{"formula": "monoclinic Ge₂Sb₂Te₅ (GST)", "sg": "Cm", "case": "(010) surface, 9.0 Å film", "xc": "PBEsol", "work function [eV]": 4.65, "lab value": "Ge2Sb2Te5 (metastable rock salt, Fm-3m): work function = 5.1 eV (film, (111) face, laser photoemission)"}
{"formula": "orthorhombic SbSeI (antimony selenoiodide)", "sg": "Pnma", "case": "S-for-I substitution, 1 in 8", "xc": "r2SCANh", "remark": "doubtful: the k-mesh, or the interpolation on it, may be too coarse", "calculated widest gap near the Fermi level [eV]": 1.599, "net spin moment of the cell [μB]": 0.500, "largest spin moment on one atom [μB]": 0.110, "lab value": "undoped SbSeI (Pnma): band gap = 1.66 eV"}
{"formula": "monoclinic Ge₄NF₄Cl", "sg": "Cm", "case": "atomically thin sheet, 1 layer", "xc": "rVV10", "cleavage energy [J/m2]": 0.31}
{"formula": "β-GaSe", "sg": "P63/mmc", "case": "sheet, 1 layer", "xc": "r2SCAN+D3(BJ)", "calculated smallest direct gap [eV]": 2.631, "lab value": "bulk GaSe (P63/mmc): smallest direct gap = 1.97 eV (powder, diffuse reflectance)"}
{"formula": "trigonal Sc₃In₂Ga₃BAl₃N₁₂", "sg": "P3", "xc": "r2SCAN+D3(BJ)-ATM", "mean electron effective mass [m_e]": 0.27}
{"formula": "Ti2P", "sg": "P-62m", "xc": "LDA", "density of states within about 0.4 eV of the Fermi level [states/eV per atom]": 0.763}
{"formula": "tetragonal Sc₂AlN₃", "sg": "I4/mmm", "case": "(110) surface, 11.0 Å film", "xc": "PBE", "ionization energy [eV]": 3.64}
{"formula": "monoclinic SnGeSSe₃", "sg": "Cm", "case": "atomically thin sheet, 1 layer", "xc": "PET-OMAD-S+D3(BJ) (machine-learned potential)", "cleavage energy [J/m2]": 0.59}